At the r2SCAN level, WNbCSi in R3m, no. 160 shows a unit-cell parameter a of 3.130 angstrom, a lattice parameter c of 19.30 angstrom, a ρ of 9.642 g/cc, a mean nearest-neighbor separation of 2.270 angstrom, a distance from silicon to the closest atom in its first coordination shell of 2.674 angstrom and a maximum first-shell Si–neighbour separation r_max of 3.130 angstrom.
At the PBE level, hexagonal ZnS shows a compression modulus of 69 GPa. When it is measured, the bulk modulus is 76 GPa (single crystal).
According to LDA, HgPbBi2 in P4/mmm, no. 123 has a mean density of states in a window of roughly ±0.2 eV centred on EF of 0.499 states/eV per atom and an average Fermi velocity of 10.24 10⁵ m/s.
According to SevenNet-0 (machine-learned potential), NaY3S3TeSe in P-6, no. 174 has a shear modulus (VRH average) of 4.93 GPa, a modulus of elasticity (Hill average) of 14.01 GPa, a c11 of 41.85 GPa, a c12 of 36.62 GPa, a c13 of 16.13 GPa and a c33 of 48.50 GPa.
At the mBJ level, MgZnIn4O8 in F-43m, no. 216 (remark: doubtful) shows a mh* (harmonic average over directions) of 2.152 m_0.
At the MACE-MPA-0 (machine-learned potential) level, Ni4TiGeO8 in F-43m, no. 216 (remark: not the ground state) shows a softest optical mode frequency at q = 0 (negative if unstable) of 144.0 cm⁻¹.
At the LDA level, NbV3Se8 in C2/m shows a net magnetization of 0.27 μ_B/atom.
At the LDA level, Co3Ni2Si10 in R-3m, no. 166 (-3% biaxial strain parallel to (11-20)) shows a calculated electronic band gap of 0.00 eV.
According to SevenNet-l3i5 (machine-learned potential), LaAu2 in Imma, no. 74 has an atomic volume of 24.5 Å3/atom.
According to PBE, YSc3O6 in R3 (+0.8% uniaxial strain along [0001]) (remark: doubtful) has a mh* (harmonic average over directions) of 1.147 m_0.
At the PBEsol level, Ba2TiZrO6 in P4/mmm, no. 123 (under uniaxial strain of +2% in the [100] direction, other dimensions fixed) (remark: doubtful) shows a mh* (harmonic average over directions) of 1.293 m_0.
At the PBE level, TiO2 in P42/mnm (on the lattice of SnO2) shows a mean nearest-neighbor separation of 2.072 angstrom and an average distance from the Ti site to its 6 nearest neighbors of 2.090 angstrom.
At the PET-OMAD-S (machine-learned potential) level, Hf2MoN3 in P-3m1, no. 164 (+2.4% biaxial strain parallel to (0001)) shows an atomic volume of 11.2 Å3/atom.
At the PBE0 level, TiSiO4 in P2 (+2.25% uniaxial strain along [010]) shows a calculated Eg^dir of 6.457 eV.
At the PBEsol level, CdZnS2 in P3m1 shows a ρ of 4.587 g/cc, a mean nearest-neighbor separation of 2.372 angstrom, a unit-cell parameter a of 3.935 angstrom, a lattice parameter c of 6.529 angstrom and an average distance from the S site to its 4 nearest neighbors of 2.426 angstrom.
According to PET-OMAD-S (machine-learned potential), Ga2Al2N3As in Cm, no. 8 (uniaxial strain ε = +0.75% along [001]) has an atomic volume of 13.4 Å3/atom.
At the LDA level, SiGe in Imm2, no. 44 (remark: doubtful: it includes the strain energy of another functional's geometry) shows a formation energy of 0.02 eV per atom.
According to RPBE, LuFe2 in Fd-3m, no. 227 has a net magnetization of 0.97 μ_B/atom. Measurements on LuFe2 (Fd-3m) find a saturation moment per atom of 1 μB (upper end of the range 2.85-3.00 quoted from two earlier measurements).
At the GW (G0W0 from PBEsol) level, zincblende BP (uniaxial strain ε = -3% along [110]) shows a calculated Eg^dir of 3.782 eV. In experiments on BP (F-43m), the smallest direct gap is 4.25 eV (film, photo- and electroreflectance).
According to LDA, B2 CsBr (under 3 GPa) has an atomic volume of 32.0 Å3/atom.
According to mBJ, HfZrTi2O8 in C222, no. 21 (uniaxial strain ε = +3% along [010]) (remark: doubtful) has a mh* (harmonic average over directions) of 4.118 m_0.
According to PBEsol, Rb2CuSbCl6 in P-3m1, no. 164 (under 1.5 GPa) has a relative change in volume ΔV/V0 of -6.708 %.
According to rev-vdW-DF2, SnGeO2 in P4/nmm, no. 129 (+1.5% biaxial strain parallel to (001)) has a softest optical mode frequency at q = 0 (negative if unstable) of -72.41 cm⁻¹.
At the PBE level, Mg2YNbO6 in Cc, no. 9 shows an average distance from the Nb site to its 6 nearest neighbors of 2.030 angstrom.